TiNi5Cu2 intermetallic [I4/mmm], -1.6% biaxial strain in the (001) plane | r²SCAN+rVV10 | mean atomic volume 11 Å^3/atom
Fe5Co2Ni [I4/mmm], -1% biaxial strain in the (001) plane | r²SCAN | mean atomic volume 11 Å^3/atom
hafnium indium selenide HfInSe2 [R-3m] | r²SCAN | mean atomic volume 28 Å^3/atom
V3Se4 [P-1], -0.75% uniaxial strain along [001] | r²SCAN (remark: doubtful: it relaxed to a cell whose proportions differ from the given one's by over 8%) | mean atomic volume 20 Å^3/atom; vs observed: unstrained V3Se4 (C2/m): volume 18.24 Å³/atom (diffraction)
SnPb3S2SeTe [I4mm] | GGA-PBEsol | mean atomic volume 28 Å^3/atom
copper aluminum tin selenide CuAlSnSe4 [Imma] | WC | mean atomic volume 22 Å^3/atom
Mo2Ru5 [R-3m] | GGA-PBEsol | mean atomic volume 14 Å^3/atom
Cu2CdGeTe4 [C2] | r²SCAN | mean atomic volume 29 Å^3/atom
CaAu4Hg2 intermetallic [I4/mmm] | PET-OMAD-S (machine-learned potential) | mean atomic volume 20 Å^3/atom
barium uranium copper oxide Ba2UCuO6 [Fm-3m] | GGA-PBEsol | mean atomic volume 14 Å^3/atom
CoPO [P2_13] | WC | mean atomic volume 10 Å^3/atom
Ti2Au3 intermetallic [Cmcm] | PET-OMat-S (machine-learned potential) | mean atomic volume 17 Å^3/atom